Computed values

[r2SCAN+U+rVV10] BaVCl3 in P21/m: average volume per atom = 25.2 Å³/atom
[r2SCAN+rVV10] Cs3TlV2O6F2 in Cm, no spin: average volume per atom = 20.6 Å³/atom
[r2SCAN+U] CoMn2MoO6 in R3: average volume per atom = 11.1 Å³/atom
[r²SCAN] Ni2CuGa in I4/mmm, no spin: average volume per atom = 11.3 Å³/atom
[r2SCAN+U] MnTiO4 in P-421m: average volume per atom = 9.9 Å³/atom
[r²SCAN] B-type Sc2O3 in C2/m: average volume per atom = 11.1 Å³/atom [measured: Sc2O3 (Ia-3): volume = 11.89 Å³/atom (296 K, diffraction)]
[r2SCAN+U] Ra3Sr2Fe3O12 in R3: average volume per atom = 14.6 Å³/atom
[r2SCAN+rVV10] ordered Zr3Hg0.5Cd0.5 in P4/mmm: average volume per atom = 22.2 Å³/atom
[r2SCAN+D3] SiH3 in P21/c: average volume per atom = 13.1 Å³/atom
[r2SCAN+rVV10] RaAl2Po2Te2 in Cccm: average volume per atom = 38.0 Å³/atom
[r2SCAN+U] NaTiCl5 in P1, no spin: average volume per atom = 30.9 Å³/atom
[r2SCAN+D4] NbTeSe in P63mc: average volume per atom = 25.2 Å³/atom
[HSEsol] rubidium cadmium tribromide (RbCdBr3) in Pnma: average volume per atom = 30.9 Å³/atom
[r2SCAN+rVV10] Cs2TeSe4 in Cmcm: average volume per atom = 34.9 Å³/atom
[r²SCAN] KCl2 in R-3m: average volume per atom = 35.2 Å³/atom
[r2SCAN+rVV10] tin(II) oxide (SnO) in Pmn21: average volume per atom = 19.0 Å³/atom [measured: SnO (P4/nmm): volume = 18.13 Å³/atom (296 K, diffraction)]
[r²SCAN] ZrFeSi in Pnma: average volume per atom = 15.4 Å³/atom
[GGA-PBE] IrSb2 in Pa-3: average volume per atom = 22.8 Å³/atom
[r²SCAN] LaBiMn2O6 in R32: average volume per atom = 11.9 Å³/atom
[r²SCAN] Cr2S2Cl in Pnma: average volume per atom = 19.5 Å³/atom
[r2SCANh] Y(ClO4)Cl2 in I-4m2: average volume per atom = 18.3 Å³/atom
[r2SCAN+U+rVV10] FeCl4 in I-42m: average volume per atom = 24.9 Å³/atom
[r²SCAN] LiSc2CoC4 in Immm: average volume per atom = 10.6 Å³/atom
[GGA-PBE] Y2MgAs2 in P4/mbm: average volume per atom = 22.7 Å³/atom